First-principles data

[PBEsol] Y₄BiTe₃ (Fmmm): cell volume per atom = 28.7 Å3/atom
[SevenNet-0 (machine-learned potential)] β-PbO₂: cell volume per atom = 14.8 Å3/atom; vs measured: volume = 13.88 Å³/atom (diffraction)
[rev-vdW-DF2] ordered In₀.₃₇₅Ga₀.₆₂₅Se₀.₆₂₅S₀.₃₇₅ (P3m1): cell volume per atom = 25.5 Å3/atom
[HSE06+D3] C₄H₁₀ (P2₁/c), pressure: 3 GPa: cell volume per atom = 6.3 Å3/atom
[PBEsol] La₂Ni₄ZnGa₃ (P-4m2): cell volume per atom = 16.9 Å3/atom
[PET-OMat-S (machine-learned potential)] WNi₈ (I4/mmm), +2.4% uniaxial deformation along [100]: cell volume per atom = 11.3 Å3/atom
[PBEsol] CdSn₃S₄ (R-3m): cell volume per atom = 22.7 Å3/atom
[LDA] LiF₂H (R-3m), biaxial ε_∥ = +3%, (11-20) plane: cell volume per atom = 8.3 Å3/atom